DFT results

Within PET-MAD-S 1.6 (machine-learned potential), monoclinic Mo1 O6 Pb3 (space group C2/m) (-2% biaxial strain parallel to (001)) is found to have an energy relative to the unstrained cell of 5.119 meV/atom and a mean in-plane stress, positive in tension of -2.746 GPa.
Within r2SCAN meta-GGA, Ta4Nb3 (space group I4/mmm) is found to have a volume of 18.1 Å³ per atom.
tetragonal O4 Sn1 Sr2 (space group P42/ncm) (+1.2% biaxial strain parallel to (001)) was studied in LC-ωPBE, where its theoretical smallest direct gap equals 9.947 eV. When unstrained O4 Sn1 Sr2 (Cmce) is measured, the optical gap is 4.6 eV (roughly, at an unstated temperature, by optical absorption).
Within GLLB-SC, wurtzstannite Cu2HgGeS4 is found to have a theoretical smallest direct gap of 1.085 eV. Measurements on Cu2HgGeS4 (Pmn21) find a band gap of 1.6 eV (high-temperature orthorhombic).
Within PET-OMAD-S (machine-learned potential), Sn3Ge3Se5Te (space group P4mm) is found to have a volume of 24.9 Å³ per atom.
tetragonal Hf1 Sc2 Zn6 Zr3 (space group I4mm) (-1% biaxial strain parallel to (001)) was studied in r2SCAN meta-GGA, where its strain normal to the (001) plane equals 1.525 %.
cubic Fe1 Ge1 Mn1 Rh1 (space group F-43m) was studied in HISS (remark: doubtful: the run may have ended in a false, metastable or unconverged electronic or spin state), where its density of states within about 0.2 eV of the Fermi level equals 0.426 states/eV per atom, its spin polarisation near the Fermi level equals -39.51 % and its largest spin moment on one atom equals 3.957 μB.
Within HSE06@PBE, monoclinic B1 In1 N2 (space group C2/m) is found to have a theoretical smallest direct gap of 1.254 eV.
cubic Cs2 F6 Pt1 (space group Fm-3m) was studied in DFT (PBEsol), where its mean electron mass equals 2.55 electron masses.
Within PBEsol+SOC, tetragonal Cr1 Cu2 N1 Zn1 (space group P4/mmm) (-3% biaxial strain parallel to (001)) is found to have a density of states within about 0.2 eV of the Fermi level of 0.503 states/eV per atom, a largest spin moment on one atom of 1.270 μB and a largest orbital moment on one atom, in size of 0.008 μB.
Within DFT (PBEsol), trigonal O8 S2 Sc1 Tl1 (space group P-3m1) is found to have an energy of formation of -1.96 eV per atom.
Within r2SCAN+rVV10, trigonal Ge1 O4 Si1 (space group P-3m1) is found to have an energy of formation of -2.22 eV per atom.
Mg3Zn5S8 (space group R3m) was studied in r2SCAN meta-GGA, where its energy of formation equals -1.22 eV per atom.
Within WC, α-MoB2 (space group P6/mmm) (+1% uniaxial strain along [1-100]) is found to have a density of states within about 0.2 eV of the Fermi level of 0.495 states/eV per atom and a mean Fermi velocity of 6.429 10⁵ m/s.
Within DFT (PBEsol), orthorhombic Br2 I1 Pb1 Tl1 (space group Cmc21) (in the CsPbIBr2 lattice) (remark: doubtful) is found to have a mean electron mass of 0.43 electron masses.
Within DFT (PBEsol), hexagonal Cu1 La3 S7 Zr1 (space group P63) (-2.4% biaxial strain parallel to (10-10)) is found to have a hole mass (harmonic mean over directions) of 1.111 m_e, an energy relative to the unstrained cell of 6.737 meV/atom and a mean in-plane stress, positive in tension of -2.041 GPa.
orthorhombic Be3 Mg2 S4 Se1 (space group Imm2) was studied in HSE06 hybrid DFT, where its density equals 2.624 g/cm³, its mean distance to the nearest neighbour equals 2.211 Å, its lattice constant a equals 3.635 Å, its lattice constant b equals 3.657 Å, its lattice constant c equals 26.93 Å and its mean distance from the Be site to its 4 nearest neighbours equals 2.167 Å.
tetragonal Ga2 In3 N7 Sc2 (space group I4mm) was studied in PET-OMat-S (machine-learned potential) (remark: without LO-TO splitting), where its top optical phonon equals 659 cm⁻¹.
Within DFT (PBEsol), monoclinic Al5 Cr1 Ti6 (space group P2/m) is found to have a density of states within about 0.4 eV of the Fermi level of 0.885 states/eV per atom.
trigonal Al1 In1 Ir2 (space group P-3m1) was studied in MS2 (remark: doubtful: it includes the strain energy of another functional's geometry), where its energy of formation equals -0.45 eV per atom.
Within DFT (PBEsol), orthorhombic Co1 Cu1 Ru1 Ti1 (space group Pmmm) is found to have a density of 9.092 g/cm³, a mean distance to the nearest neighbour of 2.559 Å, a lattice constant a of 3.548 Å, a lattice constant b of 3.689 Å, a lattice constant c of 3.788 Å and a mean distance from the Ru site to its 12 nearest neighbours of 2.599 Å.
Within optB88-vdW, ZrSeTe (space group P3m1) (+2.4% biaxial strain in the (0001) plane) is found to have a density of states within about 0.2 eV of the Fermi level of 0.190 states/eV per atom.
triclinic As1 Ge1 P1 Pb1 Sn1 (space group P1) was studied in r2SCAN+rVV10, where its theoretical band gap equals 0.00 eV.
C14 ZrMn2 (space group P63/mmc) (no spin) was studied in r2SCAN meta-GGA, where its density of states within about 0.4 eV of the Fermi level equals 1.268 states/eV per atom.
tetragonal B1 Cr2 (space group I4/mcm) (+2% biaxial strain parallel to (001)) was studied in DFT (PBEsol), where its density of states within about 0.2 eV of the Fermi level equals 0.942 states/eV per atom, its energy relative to the unstrained cell equals 12.79 meV/atom and its mean in-plane stress, positive in tension equals 10.56 GPa.
monoclinic Nb1 S6 Ti1 V1 (space group Cm) was studied in rev-vdW-DF2, where its net moment equals 0.19 μB per atom.
GdVO4 (space group I41/amd) (-1.6% uniaxial strain along [001]) was studied in DFT (PBEsol), where its volume equals 13.5 Å³ per atom. As measured, unstrained GdVO4 (I41/amd) has a volume of 13.63 Å³/atom (diffraction).
rhombohedral Pb2 S3 Se1 Sn2 (space group R-3m) was studied in PET-OMAD-S (machine-learned potential), where its shear modulus (Hill average) equals 24.46 GPa, its Young's modulus (Hill average) equals 63.57 GPa, its elastic constant C11 equals 84.65 GPa, its elastic constant C12 equals 28.26 GPa, its elastic constant C13 equals 45.13 GPa and its elastic constant C33 equals 68.32 GPa.
Within PET-MAD-S 1.6 (machine-learned potential), ScBiO3 (space group Cc) (at 10 GPa) is found to have a volume of 12.6 Å³ per atom. Experiment gives ScBiO3 (C2) at ambient pressure a volume of 13.73 Å³/atom (diffraction).
Within EAM (force field), Ta4Mo3 (space group I4/mmm) is found to have a volume of 16.9 Å³ per atom.
orthorhombic Mn5 Ru1 (space group Amm2) was studied in HSE06 hybrid DFT (remark: doubtful: it relaxed to a cell whose proportions differ from the given one's by over 8%), where its volume equals 10.8 Å³ per atom.
orthorhombic Ge3 Hf2 Ni2 Si1 (space group Amm2) was studied in DFT (PBEsol), where its volume equals 15.2 Å³ per atom.